Simulation summary

Q: What does PET-MAD-S 1.6 (machine-learned potential) give for Ni3S2 (trinickel disulphide) [R32, no. 155] (+3.6% (11-20) biaxial strain)?
A: The strain energy is 19.84 meV atom⁻¹ and the average of the two in-plane principal stresses (tension taken as positive) is 6.110 GPa.

Q: What does DFT (PBEsol) give for PdNiGe2 [P21/m] (-0.75% uniaxial strain along [010])?
A: The density of states N(E) averaged over approximately EF ± 0.2 eV is 0.351 states/eV per atom and the tension-positive uniaxial stress is -0.704 GPa.

Q: What does WC give for O8 Si3 Sn1 [C2/m, no. 12] (under 9 GPa)?
A: The volume per atom is 8.7 Å3/atom.

Task: estimate the PBEsol+D3(BJ) result for rutile germanium(IV) oxide [P4_2/mnm, no. 136] (ε_[100] = -2%, uniaxial).
Answer: strain energy 2.014 meV atom⁻¹ and tension-positive uniaxial stress -3.542 GPa

Q: What does vdW-DF-cx give for wurtzite cadmium monosulfide [P6_3mc, no. 186] ((10-10) biaxial strain, ε∥ = +2%, ε⊥ = 0)?
A: The computed energy gap is 1.08 eV.
In experiments on unstrained CdS (wurtzite, P63mc), the band gap is 2.41 eV (300 K).

Task: estimate the TASK result for K1 Mg1 Sb1 [P4/nmm, no. 129] ((001) biaxial strain, ε∥ = -3%, ε⊥ = 0).
Answer: computed smallest direct gap 2.750 eV

Task: estimate the DFT (PBE) result for Au1 Zn3 [R-3m, no. 166] (remark: without LO-TO splitting).
Answer: highest-frequency Γ mode without LO–TO splitting 205 cm-1

Task: estimate the DFT (PBEsol) result for Ta2O5 [Cmmm] (+1.6% uniaxial strain along [100]).
Answer: volume per atom 13.9 Å3/atom
When unstrained Ta2O5 (Pmmm) is measured, the volume is 12.73 Å³/atom (diffraction).

Task: estimate the DFT (PBE) result for Ba1 O2 S1 Ti1 [Pm, no. 6] (ε_[010] = -0.8%, uniaxial) (remark: doubtful).
Answer: electron band mass 1.08 m₀

Q: What does SevenNet-l3i5 (machine-learned potential) give for Ge1 N8 Si3 Sn2 [Pm, no. 6]?
A: The lowest zone-center optical phonon frequency (negative if imaginary) is 81.87 cm-1.

Q: What does DFT-LDA give for Co4 Ga1 Mn2 Pb1 [R-3m, no. 166]?
A: The density of states N(E) averaged over approximately EF ± 0.2 eV is 0.521 states/eV per atom, the electron spin polarization in an energy window around EF is 47.49 % and the largest local magnetic moment (spin contribution) is 3.198 μB.

Task: estimate the TPSS result for Hf1 O8 Zr3 [P1, no. 1].
Answer: computed smallest direct gap 3.925 eV

Task: estimate the SCAN result for As1 B3 Sb2 [Imm2, no. 44].
Answer: electron band mass 0.30 m₀

Task: estimate the DFT (PBE) result for Al2 Mn3 Nb3 [R3m, no. 160].
Answer: computed energy gap 0.00 eV

Task: estimate the rev-vdW-DF2 result for rock-salt SiC [Fm-3m].
Answer: volume per atom 8.4 Å3/atom
In experiments on SiC (R3m), the volume is 10.36 Å³/atom (diffraction).

Q: What does DFT (PBE) give for a sheet of In1 Sb1 Se1 Te2?
A: The IP is 5.03 eV.

Q: What does DFT (PBEsol) give for Fe1 N2 V1 [P-4m2, no. 115]?
A: The volume per atom is 9.9 Å3/atom.

Q: What does revPBE give for B2 LaMg?
A: The density of states N(E) averaged over approximately EF ± 0.2 eV is 1.088 states/eV per atom and the mean Fermi velocity ⟨vF⟩ is 3.417 10⁵ m/s.

Task: estimate the DFT (PBEsol) result for Ag1 Cl6 Li5 [P-3m1, no. 164].
Answer: volume per atom 17.0 Å3/atom

Task: estimate the DFT (PBE) result for Al2 C2 Ti1 W3 [P3m1, no. 156].
Answer: density of states N(E) averaged over approximately EF ± 0.4 eV 0.451 states/eV per atom

Q: What does HSE06@PBE give for Cd2 S3 Zn1 [I-4m2, no. 119] (ε_[100] = +3%, uniaxial)?
A: The computed energy gap is 2.20 eV.

Q: What does rVV10 give for Ge2 Sb1 Sc1 Te5 [P3m1, no. 156]?
A: The elastic constant C33 is 66.03 GPa, the elastic constant C44 is 25.90 GPa and the directional harmonic mean hole mass ⟨1/mh*⟩⁻¹ is 0.164 m₀.

Q: What does DFT (PBEsol) give for F6 Mg1 Rb2 Zn1 [P4/mmm, no. 123]?
A: The volume per atom is 13.6 Å3/atom.

Q: What does DFT (PBE) give for Ca1 Ga2 [R-3m, no. 166] (constrained to the CaSi2 lattice)?
A: The density of states N(E) averaged over approximately EF ± 0.2 eV is 0.717 states/eV per atom and the mean Fermi velocity ⟨vF⟩ is 5.597 10⁵ m/s.

Q: What does rVV10 give for Ge1 O4 Sn3 [P4mm, no. 99]?
A: The ΔHf is -1.38 eV per atom.

Task: estimate the HSE06@PBE result for O8 Si1 Sn1 Zr2 [I-4m2, no. 119] ((001) biaxial strain, ε∥ = +2%, ε⊥ = 0).
Answer: computed smallest direct gap 4.960 eV

Q: What does rev-vdW-DF2 give for Cl4 Pb1 Sn1 [R-3m, no. 166]?
A: The GH is 7.70 GPa, the Young's modulus (Voigt–Reuss–Hill average) is 20.28 GPa, the elastic constant C11 is 37.98 GPa, the elastic constant C12 is 17.57 GPa and the elastic constant C13 is 15.34 GPa.

Task: estimate the MACE-MPA-0 (machine-learned potential) result for Co1 Cu1 Si2 [Pmn2_1, no. 31] (-1.5% (100) biaxial strain).
Answer: volume per atom 12.4 Å3/atom

Task: estimate the MACE-MPA-0 (machine-learned potential) result for Al3 Ga2 In1 N6 [Cm, no. 8] (ε_[100] = +3%, uniaxial).
Answer: strain energy 8.948 meV atom⁻¹ and tension-positive uniaxial stress 8.118 GPa

Task: estimate the DFT-LDA result for Bi2 Mg1 Pb1 [P4/mmm, no. 123] (-1.2% (001) biaxial strain).
Answer: density of states N(E) averaged over approximately EF ± 0.2 eV 0.492 states/eV per atom, mean Fermi velocity ⟨vF⟩ 9.958 10⁵ m/s and average of the two in-plane principal stresses (tension taken as positive) -0.733 GPa

Task: estimate the HSE06 hybrid DFT result for Se1 Te1 W1 [P-3m1, no. 164].
Answer: computed energy gap 1.07 eV

Task: estimate the DFT (PBEsol) result for Ge1 Mg2 N4 Si1 [Pc, no. 7].
Answer: shortest N–neighbor distance in the first coordination shell 1.749 Å and longest N–X distance (X = first-shell neighbor) 2.110 Å